Simulation summary

Compound & Symmetry & System & Functional & Remark & Result & expt. \\
\hline
wurtzite GaP (11-20) surface & P6$_{3}$mc & 3.9 Å slab & HSE06@PBE & - & computed band gap 2.75 eV & GaP (P63mc): band gap 2.19 eV (nanostructure, film, 10 K, photoluminescence excitation) \\
CdSb & Pbca & (001) surface, 12.7 Å film & DFT-LDA & - & surface energy 0.41 J/m2 & - \\
Ti$_{3}$Ag & Imm2 & - & r2SCAN meta-GGA & doubtful: it includes the strain energy of another functional's geometry & energy of mixing from Ti and Ag in the P63/mmc structure 102.4 meV/atom & - \\
CrB-type CaSi (100) surface & - & 13.5 Å slab & rVV10 & - & work function 3.67 eV & - \\
IrCoNiSi$_{6}$ (100) surface & I4mm & 7.7 Å slab & DFT (PBE) & - & work function 4.74 eV & - \\
SnBi & - & (001)-oriented slab, about 10 Å thick, with aluminum in place of the outermost tin & DFT-LDA & - & work function 4.52 eV & - \\
rhombohedral BiAlO3 & R3c & (11-20) surface, 8.1 Å film & DFT (PBEsol) & - & electron affinity 2.47 eV & - \\
AlCu2InO4 & P-3m1 & (11-20) surface, 4.7 Å film & HSE06 hybrid DFT & - & electron affinity 3.74 eV & - \\
InAl2P2As & P3m1 & (11-20) surface, 8.0 Å film & revTPSS & - & ionization energy 5.42 eV & - \\
cotunnite (PbCl$_{2}$) & Pnma & (010) facet, 4.5 Å slab & DFT-LDA & - & electron affinity 4.06 eV & - \\
CsCdBr$_{3}$ (10-10) surface & P6$_{3}$/mmc & 20.5 Å slab & revPBE & - & ionization energy 5.66 eV & - \\
ordered Ta$_{0.5}$Nb$_{0.5}$N & P-6m2 & - & DFT (PBE) & - & density of states within about 0.2 eV of the Fermi level 0.196 states/eV per atom; mean Fermi velocity 4.258 10⁵ m/s; shear modulus (Hill average) 208.6 GPa; Young's modulus (Hill average) 516.1 GPa; elastic constant C11 615.6 GPa; elastic constant C12 208.0 GPa & - \\
ordered W$_{0.75}$Mo$_{0.25}$O$_{3}$ & P4 & vanadium at the W position (site 1 of 3), 1 out of 6 & r2SCAN meta-GGA & - & substitution energy 2.11 eV & - \\
CuAl$_{6}$ (100) surface & C2/m & 13.3 Å slab & PBE+D2 & doubtful & density of states within about 0.2 eV of the Fermi level 0.413 states/eV per atom & - \\
Nb$_{2}$Se$_{3}$ (010) surface & P2$_{1}$/m & 6.9 Å slab & PET-MAD-S 1.6 (machine-learned potential) & - & surface energy 0.82 J/m2 & - \\
HfZrO4 & I41/a & - & HSE06@PBE & - & computed band gap 6.26 eV & - \\
BiSbI$_{6}$ & P312 & - & PBE+D3(BJ) & - & energy of formation -0.72 eV/atom & - \\
CeZr$_{3}$O$_{8}$ & Pm-3m & - & MACE-MPA-0 (machine-learned potential) & - & shear modulus (Hill average) 83.84 GPa; Young's modulus (Hill average) 223.5 GPa; highest zone-centre vibration of the computed cell 638.4 cm⁻¹; Poisson's ratio (Hill average) 0.333; longitudinal speed of sound in a polycrystal 7.307 km/s; transverse speed of sound in a polycrystal 3.657 km/s & - \\
jacutingaite (Pt$_{2}$HgSe$_{3}$) & - & - & DFT-LDA & - & density of states within about 0.4 eV of the Fermi level 0.186 states/eV per atom & - \\
YSc$_{4}$AlGaN$_{7}$ & Cm & - & DFT (PBEsol) & - & energy of formation -1.59 eV/atom & - \\
Zr$_{2}$GeSiO$_{8}$ & I-4 & neutral antisite Ge on the Zr sublattice (site 2 of 2), 24 atoms per supercell, pure elements as reference & DFT (PBEsol) & - & defect formation energy 8.17 eV & - \\
MgCdZnO$_{3}$ & Imm2 & neutral missing Cd atom, 30 atoms per supercell, pure elements as reference & DFT (PBEsol) & - & defect formation energy 4.86 eV & - \\
Sb4Se3Te3 & - & sheet & DFT (PBE) & - & mean electron mass 0.33 m_e & - \\
WVS4 & #187 & neutral vacant sulfur site (Va_S) (next to 3 W), 24-atom cell & DFT-LDA & - & density of states within about 0.4 eV of the Fermi level 0.426 states/eV per atom; spin polarisation near the Fermi level -9.43 %; net spin moment of the cell 1.786 μB; largest spin moment on one atom 0.410 μB & - \\